First-principles data

wurtzite InP (P63mc, #186) by PBEsol -> average volume per atom 25.4 Å3/atom; vs expt.: InP (F-43m): volume 25.41 Å³/atom (diffraction)
CsKNO8I (I-4m2) by PET-MAD-S 1.6 (machine-learned potential) -> average volume per atom 18.4 Å3/atom